Compound & Space group & System & Functional & Remark & Result & experimental value \\
\hline
beta-WB & Cmcm & - & GGA-PBEsol & - & λ$_{ep}$ 0.674; electron mean free path at room temperature 5.944 nm & - \\
L12 LuPd$_{3}$ & - & - & GGA-PBEsol & - & λ$_{ep}$ 0.213; electron mean free path at room temperature 17.47 nm & - \\
L12 NbRh$_{3}$ & - & lattice fixed to that of HfRh$_{3}$ & r²SCAN & - & λ$_{ep}$ 0.285; electron mean free path at room temperature 11.26 nm & - \\
AlB2-type MgB$_{2}$ & P6/mmm & -0.5% axial strain in the [11-20] direction & GGA-PBEsol & - & λ$_{ep}$ 0.592; electron mean free path at room temperature 19.60 nm & unstrained MgB2 (P6/mmm): electron–phonon coupling constant = 0.89 (polycrystal, 87.7% dense, by McMillan's formula, McMillan formula with Tc = 39 K) \\
TaNb & Pm-3m & - & GGA-PBEsol & - & λ$_{ep}$ 1.093; electron mean free path at room temperature 3.207 nm & TaNb (alloy, Im-3m): electron–phonon coupling constant = 0.708 (by McMillan's formula) \\
AuIn2 & Fm-3m & +1% uniaxial strain along [110] & GGA-PBEsol & - & λ$_{ep}$ 0.391; electron mean free path at room temperature 15.36 nm & - \\
RuO2 & P42/mnm & +0.5% uniaxial strain along [110] & GGA-PBEsol & - & λ$_{ep}$ 1.043; electron mean free path at room temperature 4.276 nm & - \\
face-centered cubic Zr & - & - & GGA-PBEsol & - & λ$_{ep}$ 1.300; electron mean free path at room temperature 1.959 nm & Zr (P63/mmc): electron–phonon coupling constant = 0.41 (empirical value) \\
perovskite-type LuRh$_{3}$B & - & - & GGA-PBEsol & - & λ$_{ep}$ 0.254; electron mean free path at room temperature 6.833 nm & - \\
Pd & Fm-3m & - & r²SCAN & - & λ$_{ep}$ 0.394; electron mean free path at room temperature 7.825 nm & - \\
A15 Zr$_{3}$Au & - & - & GGA-PBEsol & - & λ$_{ep}$ 0.725; electron mean free path at room temperature 3.027 nm & - \\
B2 TiRu & - & - & r²SCAN & - & λ$_{ep}$ 0.128; electron mean free path at room temperature 37.05 nm & - \\
TiRu$_{2}$Al & Fm-3m & lattice fixed to that of TiNi$_{2}$Al & r²SCAN & - & λ$_{ep}$ 0.452; electron mean free path at room temperature 5.076 nm & - \\
face-centered cubic Pt & - & - & GGA-PBEsol & doubtful & λ$_{ep}$ 0.544 & electron–phonon coupling constant = 0.6 (empirical, from tunnelling, Tc and specific heat) \\
B2 RuAl & Pm-3m & +1.6% uniaxial strain along [110] & GGA-PBEsol & - & λ$_{ep}$ 0.376; electron mean free path at room temperature 8.528 nm & - \\
LaSe & Fm-3m & lattice fixed to that of LaSb & GGA-PBEsol & - & λ$_{ep}$ 0.686; electron mean free path at room temperature 2.856 nm & - \\